Simulation summary

Compound; Symmetry; System; Theory; Result; experiment
BaSrHfTiO6; I-4; -; PBEsol; "unit-cell parameter a 5.691 Å; c-axis lattice parameter 8.078 Å; density 6.947 g/cm3; nearest-neighbor distance averaged over all atoms 2.135 Å"; -
Ga₄TeSe₂S; P3m1; -0.5% [112̄0] uniaxial strain; PBE+D3(BJ); "unit-cell parameter a 3.815 Å; c-axis lattice parameter 16.01 Å; density 4.925 g/cm3; nearest-neighbor distance averaged over all atoms 2.470 Å; minimum first-shell distance around Ga 2.416 Å; longest center-to-vertex distance in the Ga coordination polyhedron 2.610 Å"; -
SnP₃; R3̄m; -; PBE; "unit-cell parameter a 7.460 Å; c-axis lattice parameter 10.77 Å; density 4.061 g/cm3; nearest-neighbor distance averaged over all atoms 2.354 Å; minimum first-shell distance around P 2.236 Å; longest center-to-vertex distance in the P coordination polyhedron 2.236 Å"; a = 7.378, c = 10.512 Å (diffraction), density 4.1 g/cm³ (273 K)
Au₂CuSn₃; C2/m; -2.4% isotropic strain within the (100) plane; r²SCAN; "unit-cell parameter a 13.41 Å; lattice constant b 4.205 Å; c-axis lattice parameter 8.940 Å; density 10.72 g/cm3; nearest-neighbor distance averaged over all atoms 2.677 Å; minimum first-shell distance around Au 2.625 Å"; -